We ran DFT-PBEsol on W2CoPt9 (space group P4/mmm) and found that its cell volume per atom is 14.8 Å³ per atom. When LiC2N3 (space group No. 63) is calculated with r2SCAN+D3(BJ), the cell volume per atom is 10.9 Å³ per atom. When C10Br8N2 (space group No. 14) is calculated with SevenNet-0+D3(BJ) (machine-learned potential), the cell volume per atom is 20.7 Å³ per atom. When Zn4Fe3Mn2 (space group No. 164) (12 GPa) is calculated with rVV10, the cell volume per atom is 12.0 Å³ per atom. We ran MACE-MPA-0 (machine-learned potential) on In2AgSc (space group No. 123) (P4/mmm ordered phase, 33% dissimilar pairs) and found that its cell volume per atom is 21.5 Å³ per atom. We ran MACE-MPA-0 (machine-learned potential) on Pb2SnZn6Sc6 (space group No. 12) (9 GPa) and found that its cell volume per atom is 18.0 Å³ per atom. We ran DFT (r2SCAN) on Al3AgTi (space group No. 156) (10 GPa) and found that its cell volume per atom is 16.5 Å³ per atom. We ran DFT (r2SCAN) on MoTiP2 (space group No. 194) and found that its cell volume per atom is 14.8 Å³ per atom. When Ta3Si (space group No. 82) is calculated with MACE-MPA-0 (machine-learned potential), the cell volume per atom is 16.9 Å³ per atom. We ran DFT (r2SCAN) on Au5HfY4 (space group No. 123) and found that its cell volume per atom is 22.3 Å³ per atom. We ran SG4 on Bi2Ba5OSe (space group No. 123) and found that its cell volume per atom is 36.6 Å³ per atom. We ran HISS on VMgO3 (space group No. 148) (↑↓↑↓ spin stacking of (10-10) planes) and found that its cell volume per atom is 9.8 Å³ per atom. When VMgO3 (Cmmm) is measured, the volume is 13.88 Å³/atom (diffraction). When YbTlS2 (space group No. 194) is calculated with DFT (r2SCAN), the cell volume per atom is 25.1 Å³ per atom. When In2GaFe5 (space group No. 123) (20 GPa) is calculated with SevenNet-0 (machine-learned potential) (remark: doubtful: it relaxed to a cell whose proportions differ from the given one's by over 8%), the cell volume per atom is 12.4 Å³ per atom. When Ca4Mg4Si3Ge (space group I4mm) (+1% biaxial strain in the (001) plane) is calculated with SOGGA11, the cell volume per atom is 25.8 Å³ per atom. We ran TM on YCr2Si2 (space group I4/mmm) and found that its cell volume per atom is 15.9 Å³ per atom. We ran MS-PBEl on TiCoPtAl (space group P4222) and found that its cell volume per atom is 13.7 Å³ per atom. When PdRhV6 (space group No. 200) is calculated with DFT (r2SCAN), the cell volume per atom is 13.5 Å³ per atom. We ran DFT (r2SCAN) on Al3PdSr (space group No. 107) and found that its cell volume per atom is 20.9 Å³ per atom. We ran hybrid DFT (HSE06) on MnBa2O3 (space group No. 164) (16 GPa) and found that its cell volume per atom is 15.0 Å³ per atom. When MnBa2O3 (Cc) at ambient pressure is measured, the volume is 17.88 Å³/atom (diffraction). When GaIn7Se4S4 (space group No. 156) is calculated with CHGNet 0.3.0+D3(BJ) (machine-learned potential), the cell volume per atom is 26.7 Å³ per atom. We ran PET-OMat-S (machine-learned potential) on InN (indium mononitride) (space group No. 136) (biaxial ε_∥ = -0.5%, (001) plane) and found that its cell volume per atom is 16.7 Å³ per atom. In the lab, unstrained InN (P63mc) shows a volume of 15.39 Å³/atom (diffraction). When Ba4Zr3O10 (space group I4/mmm) is calculated with DFT-PBEsol, the cell volume per atom is 15.5 Å³ per atom. When Zn2HgCdTe4 (space group No. 6) is calculated with DFT (r2SCAN), the cell volume per atom is 31.6 Å³ per atom. When Ru2CoY2 (space group No. 71) is calculated with r2SCAN+rVV10, the cell volume per atom is 19.3 Å³ per atom. We ran PET-MAD-S 1.6+D3(BJ) (machine-learned potential) on orthorhombic indium orthovanadate (10 GPa) and found that its cell volume per atom is 12.0 Å³ per atom. In experiments on InVO4 (Cmcm) at ambient pressure, the volume is 13.53 Å³/atom (diffraction). When Sc3Ir4Zn (space group R-3m) is calculated with PET-OMat-S (machine-learned potential), the cell volume per atom is 16.1 Å³ per atom. When Zr2Hf2Se7Te (space group No. 8) is calculated with HSE06+D3(BJ), the cell volume per atom is 24.4 Å³ per atom. When In2Pu (space group No. 65) (biaxial ε_∥ = +1.5%, (100) plane) is calculated with DFT (r2SCAN) (remark: not the ground state; doubtful: it relaxed to a cell whose proportions differ from the given one's by over 8%), the cell volume per atom is 26.4 Å³ per atom. We ran DFT-PBEsol on AuPbF5 (space group No. 2) and found that its cell volume per atom is 20.6 Å³ per atom. When FeIrScB2 (space group No. 119) is calculated with HISS, the cell volume per atom is 11.5 Å³ per atom. We ran DFT-PBEsol on In6S7 (hexaindium heptasulfide) (space group No. 11) (-0.8% uniaxial strain parallel to [010]) and found that its cell volume per atom is 22.5 Å³ per atom. In the lab, unstrained In6S7 (P21/m) shows a volume of 22.86 Å³/atom (diffraction).